In₂IrCa [Cmcm] by rSCAN => density of states within about 0.2 eV of the Fermi level 0.452 states/eV per atom
Cd₂Nb₅ [I4/mmm] by PET-OMat-S (machine-learned potential) => shear modulus (Hill average) 28.27 GPa, Young's modulus (Hill average) 77.84 GPa, elastic constant C11 167.3 GPa, elastic constant C12 88.05 GPa, elastic constant C13 86.32 GPa, elastic constant C33 113.9 GPa
AuAgLa₄Ge₄ [Cm] by PET-OMAD-S (machine-learned potential) (remark: without LO-TO splitting) => highest zone-center phonon frequency 220 cm-1
PtZrSi [Pnma], [100] axis strained by +3.6%, remaining dimensions unchanged by optPBE-vdW => energy relative to the unstrained cell 16.75 meV/atom, uniaxial stress, positive in tension 8.463 GPa
CuNi₂ [P-3m1] by PBEsol+SOC => net magnetic moment 0.29 μB/atom
ordered WS₁.₅Se₀.₅ [R3m], biaxially strained by -3.6% in the (0001) plane by HSE06+D3(BJ) => computed band gap 1.49 eV
Cr2WCo5 [Cmmm] by r²SCAN (remark: doubtful) => formation energy 0.26 eV/atom
Ba₃As₂O₈ [R-3m] by HSE => computed band gap 6.25 eV
Zr₂LaNaO₆ [R3], lattice parameters set to NaLaTi₂O₆ values by GGA-PBEsol => elastic constant C13 196.7 GPa, elastic constant C33 296.9 GPa, elastic constant C44 33.59 GPa, Poisson's ratio (Hill average) 0.415, longitudinal speed of sound in a polycrystal 7.014 km/s, transverse speed of sound in a polycrystal 2.673 km/s
NbSe2Cl2, sheet, +2% uniaxial strain in its plane, at right angles to a shortest lattice vector, other dimensions held by HSE => ionization energy 5.90 eV
Hf₄N₂O₅ [I4cm] by MACE-MPA-0 (machine-learned potential) => bulk modulus 215 GPa
Sn₃RuY₃Ge₂ [P-62m], +1.5% [1-100] uniaxial strain by GGA-PBEsol => density of states within about 0.2 eV of the Fermi level 0.518 states/eV per atom, energy relative to the unstrained cell -1.205 meV/atom, uniaxial stress, positive in tension -0.607 GPa
AuAgNa₂Te₂ [P-6m2] by r²SCAN => elastic constant C33 26.21 GPa, elastic constant C44 6.75 GPa, Poisson's ratio (Hill average) 0.342, longitudinal speed of sound in a polycrystal 2.779 km/s, transverse speed of sound in a polycrystal 1.361 km/s, elastic Debye temperature 152.5 K
C₂H₈CdI₂N₄O₂ [P2₁/c] by HSE06+D3 => computed band gap 4.06 eV
BiAlSe [P2₁/m] by HSE06+D3 => computed band gap 1.05 eV
Hg₃AsCl₃ [Pm] by LDA => mean electron effective mass 0.09 m_e
Sn₂MgSb₂ [R-3m] by GGA-PBEsol => lowest optical phonon at the zone centre (negative if imaginary) 59.05 cm⁻¹
C14H4S12 [P21] by r2SCAN+D3(BJ) => volume 15.8 Å³/atom; vs lab value: volume 16.21 Å³/atom (210 K, diffraction)
In₂CuAgNi₂ [P-6m2] by LDA => density of states within about 0.2 eV of the Fermi level 0.465 states/eV per atom
Pd3Al [P63/mmc] by r²SCAN => lattice constant a 5.541 Å, lattice constant c 4.376 Å, density 9.884 g/cm³, mean distance to the nearest neighbour 2.696 Å
InCu₂RhSc₄ [R-3m] by r²SCAN => volume 18.3 Å³/atom
BiFe₂NaO₆ [R3], spin-unpolarized by LAK => density of states within about 0.2 eV of the Fermi level 1.363 states/eV per atom
HgMgSeTe [Pmn21] by SevenNet-l3i5 (machine-learned potential) => volume 32.0 Å³/atom
Nb₃Hf₂Te₄ [Cm], +2.4% shear, axes [001] and [010] by r2SCAN+D3(BJ)-ATM => density of states within about 0.2 eV of the Fermi level 0.392 states/eV per atom